Computed values

With GGA-PBEsol, we obtain for TiGe (P6_3/mmc, hexagonal) (input structure: wurtzite (B4)) a cell volume per atom of 20.9 Å³/atom.
In the lab, CdIn2S4 (Fd-3m) shows a volume of 22.48 Å³/atom (diffraction). With r²SCAN, we obtain for CdIn2S4 (I-4, tetragonal) a cell volume per atom of 26.2 Å³/atom.
Experimentally, unstrained TiO2 (anatase, I41/amd) has an electron mass of 1 m_e (approximate). Calculations on TiO2-II (uniaxially strained by -0.8% along [001]) with optB88-vdW (remark: doubtful: the differences between the cells may be largely numerical noise or rounding) yield an average electron effective mass of 2.08 m0.
Calculations on TiWAs2 (Imm2, orthorhombic) (-0.5% equibiaxial strain in (010)) with PET-OMat-S (machine-learned potential) yield a minimum optical phonon frequency ω_min at the Γ point (imaginary modes negative) of 139.1 cm-1.
With PET-OMAD-S (machine-learned potential), we obtain for B1 LaBi (fixed LaSb cell) an elastic stiffness constant C11 of 114.3 GPa, an elastic stiffness constant C12 of 4.39 GPa and an elastic stiffness constant C44 of -9.46 GPa.
Calculations on cubic BaTiO3 (+0.8% equibiaxial strain in (001)) with PET-OMat-S (machine-learned potential) yield a strain energy E_s of 1.536 meV/atom and an average in-plane stress (σ_xx + σ_yy)/2 (tensile > 0) of 2.313 GPa.
Calculations on ordered Sn0.2Si0.8C (Cm, monoclinic) with GGA-PBEsol yield a minimum optical phonon frequency ω_min at the Γ point (imaginary modes negative) of 152.9 cm-1.
With GGA-PBE, we obtain for ordered CrW0.5Mo0.5N2 (P3m1, trigonal) an a-axis lattice constant of 2.799 angstrom, a c-axis length of 10.90 angstrom, a ρ of 9.877 g/cc, an average distance from each atom to its closest neighbor of 2.087 angstrom, a smallest first-neighbour distance of tungsten of 2.119 angstrom and a longest W–X distance (X = first-shell neighbor) of 2.122 angstrom.
With HSE, we obtain for ReO3-type ScF3 a calculated band gap of 8.70 eV.
Calculations on 1T-PtSe2 (P-3m1, trigonal) with rev-vdW-DF2 (remark: without LO-TO splitting) yield an ω_max(Γ) of 213 cm-1.
With r²SCAN, we obtain for Ti3Al3C5 (P63/mmc) (+1% biaxial strain in the (0001) plane) a D(E) averaged from about 0.4 eV below to about 0.4 eV above E_F of 0.126 states/eV per atom, a strain energy E_s of 3.484 meV/atom and an average in-plane stress (σ_xx + σ_yy)/2 (tensile > 0) of 5.251 GPa.
With GGA-PBE, we obtain for B2 AuMg (uniaxially strained by +2.4% along [001]) a ρ of 10.15 g/cc, an average distance from each atom to its closest neighbor of 2.866 angstrom, a smallest first-neighbour distance of gold of 2.866 angstrom, a longest Au–X distance (X = first-shell neighbor) of 2.866 angstrom and an average strain perpendicular to the loading direction of -0.957 %.
Calculations on Si2CO6 (C2, monoclinic) (uniaxially strained by +2.4% along [010], zero transverse strain) with GGA-PBE yield a hole effective mass m_h* harmonically averaged over directions of 2.558 m0.
Calculations on Li2PNbS6 (R3, rhombohedral) (uniaxially strained by +2% along [1-100]) with PBE0@PBE yield a calculated lowest direct bandgap of 2.388 eV.
Calculations on IrCo3Si4 (R3, rhombohedral) (+4.5% [0001]/[1-100] shear strain) with GFN1-xTB (tight binding) yield a strain energy E_s of 5.344 meV/atom and a τ of 3.095 GPa.
With GGA-PBE, we obtain for ordered NaTa0.5Nb0.5O3 (R3, rhombohedral) (uniaxially strained by -0.5% along [0001]) an average strain perpendicular to the loading direction of 0.116 %.
In the lab, BiCu3S3 (P212121) shows a formation enthalpy of -209.9 kJ/mol (powder, 298 K, EMF with solid electrolyte). Calculations on BiCu3S3 (R-3, rhombohedral) with MACE-MPA-0 (machine-learned potential) yield a formation enthalpy of -0.20 eV/atom.
When unstrained PbTiO3 (tetragonal perovskite, P4mm) is measured, the highest zone-centre phonon is 626.8 cm⁻¹ (ceramic, 300 K, unpolarised Raman). Calculations on tetragonal PbTiO3 (P4mm) (+2.4% biaxial strain in the (100) plane) with GGA-PBEsol (remark: without LO-TO splitting) yield an ω_max(Γ) of 685 cm-1.
Calculations on ordered In0.5Ga0.5P0.5As0.5 (R3m, rhombohedral) (-1% equibiaxial strain in (0001)) with PET-OMat-S (machine-learned potential) yield a minimum optical phonon frequency ω_min at the Γ point (imaginary modes negative) of 53.53 cm-1.
Calculations on ordered Si0.5Ge0.5 (Pmma, orthorhombic) (uniaxially strained by +3.6% along [001], zero transverse strain) with PET-MAD-S 1.6 (machine-learned potential) yield a minimum optical phonon frequency ω_min at the Γ point (imaginary modes negative) of 117.3 cm-1.
With SevenNet-0 (machine-learned potential), we obtain for Zn4SnSiO8 (I-4) (on the lattice of Zn4GeSiO8) an elastic stiffness constant C44 of 33.92 GPa and a Poisson's ratio (Hill) of 0.398.
Calculations on ordered Hf0.5Zr0.5SSe (P1, triclinic) (P1 chemical order, 50% hetero-pairs) with GGA-PBE yield a cell volume per atom of 32.6 Å³/atom.
Calculations on AuIn2Sb2 (P-3m1) (at 0.5 GPa) with GGA-PBEsol (remark: doubtful) yield a D(E) averaged from about 0.2 eV below to about 0.2 eV above E_F of 0.483 states/eV per atom.
With r²SCAN+rVV10, we obtain for Cs2S3 (Cmc2_1, orthorhombic) a hole effective mass m_h* harmonically averaged over directions of 3.190 m0.
Calculations on PtCoNi2B2 (Fmm2, orthorhombic) with r²SCAN yield a net spin moment of 0.23 μB/atom.
With GGA-PBEsol, we obtain for AlCo2 (Fd-3m, cubic) a cell volume per atom of 11.7 Å³/atom.
Experiment gives unstrained BaSnO3 (cubic perovskite, Pm-3m) a smallest direct gap of 3.57 eV (single crystal, 300 K, STEM-EELS). With PBE0@PBE, we obtain for cubic BaSnO3 (Pm-3m) (on the lattice of PbSnO3) a calculated lowest direct bandgap of 3.679 eV.
With MACE-MPA-0 (machine-learned potential), we obtain for ZnSiCS (P3m1) a bulk modulus B of 111 GPa.
Calculations on Hf2ZrSnO8 (Cmmm, orthorhombic) (under 6 GPa) with GGA-PBE yield a cell volume per atom of 12.4 Å³/atom.
Calculations on Ag3TaSb2O9 (P-3m1, trigonal) (fixed Na3TaSb2O9 cell) with PBE0@PBE yield a calculated band gap of 3.95 eV.
As measured, unstrained PbTe (Fm-3m) has a volume of 33.90 Å³/atom (diffraction). Calculations on rock-salt PbTe (Fm-3m) (+1.5% uniaxial strain along [001]) with PET-MAD-S 1.6 (machine-learned potential) yield a cell volume per atom of 35.6 Å³/atom.
With GGA-PBE, we obtain for KSnS2 (R-3m, rhombohedral) (uniaxially strained by +1% along [0001]) a D(E) averaged from about 0.2 eV below to about 0.2 eV above E_F of 0.751 states/eV per atom, an average electron speed at the Fermi level of 2.466 10⁵ m/s, a strain energy E_s of 0.392 meV/atom and a uniaxial stress (tension positive) of 0.499 GPa.